At the r2SCAN level, fcc Ca shows a volume per atom of 43 A^3/atom. As measured, it has a volume of 43.34 Å³/atom (diffraction).
According to PBEsol, Ga₃InO₆ (R3) has a mixing enthalpy with respect to R-3c In₂O₃ and R-3c Ga₂O₃ of 21.35 meV atom⁻¹.
At the MACE-MPA-0 (machine-learned potential) level, TaW₄Y (F-43m) shows a bulk modulus B of 222 GPa.
At the LAK level, an antimony-for-germanium substitution (site 2 of 2) in GePt₂ (P31m) (1 in 9) (remark: doubtful: it includes the strain energy of another functional's geometry) shows a substitution energy of 0.7 eV.
According to RPBE, neutral interstitial oxygen in NaO₈V₃ (P2₁/m) (48-atom cell, from the pure elements) (remark: doubtful: it includes the strain energy of another functional's geometry) has a ΔEf of 1.1 eV.
According to r2SCAN, AlGa₃Sb₄ (P3m1) has a calculated widest DOS gap near the Fermi level EF of 0.423 eV and a calculated electronic gap between occupied and empty levels of 0.423 eV.
At the r2SCAN level, the (11-20) surface of Co2NiSi6 (P-3m1) (7.5 Å film) shows a surface energy σ of 1.8 J/m2.
According to WC, the (110) BiHfPt surface (I4mm) (12.1 Å film) (remark: doubtful) has a density of states N(E) averaged over approximately EF ± 0.2 eV of 0.555 states/eV per atom.